First-principles data

NaCl-type potassium iodide was studied in r²SCAN, where its bulk modulus equals 12 GPa. As measured, it has a bulk modulus of 11.7 GPa.
cubic Laves phase lanthanum dialuminide [Fd-3m] was studied in r²SCAN, where its bulk modulus equals 70 GPa. Experiment gives LaAl2 (Fd-3m) a bulk modulus of 69 GPa.
Within vdW-DF2, LiI [Fm-3m] is found to have a bulk modulus of 19 GPa. In experiments on it, the bulk modulus is 19.16 GPa (rock salt, single crystal, 295 K, adiabatic, ultrasonic pulse).
D03 Fe3Ga [Fm-3m] was studied in optB88-vdW, where its bulk modulus equals 176 GPa.
orthorhombic perovskite sodium manganese trifluoride was studied in r2SCAN+D4, where its bulk modulus equals 68 GPa.
chalcopyrite silver gallium diselenide was studied in r2SCAN0, where its bulk modulus equals 60 GPa. Experimentally, it has a bulk modulus of 65 GPa (chalcopyrite).
hexagonal sodium beta-alumina (NaAl11O17) [P63/mmc] was studied in RPBE, where its bulk modulus equals 143 GPa. Experimentally, it has a bulk modulus of 150 GPa (β-Al2O3).
pyrite-type platinum diarsenide was studied in optB88-vdW, where its bulk modulus equals 133 GPa. Experimentally, it has a bulk modulus of 220 GPa (high-pressure equation of state).
rock salt magnesium sulphide was studied in r2SCAN0, where its bulk modulus equals 82 GPa. Experiment gives it a bulk modulus of 78.9 GPa.
diopside (calcium magnesium metasilicate) [C2/c] was studied in AM05, where its bulk modulus equals 99 GPa. In experiments on it, the bulk modulus is 113 GPa (diopside, single crystal, isothermal, static compression).
Within revPBE, fcc calcium is found to have a bulk modulus of 16 GPa. When it is measured, the bulk modulus is 18.4 GPa (fcc).
CoCO3 [R-3c] was studied in optB88-vdW, where its bulk modulus equals 127 GPa. Measurements on CoCO3 (R-3c) find a bulk modulus of 125 GPa (calcite structure, powder, 300 K, high-pressure energy-dispersive XRD).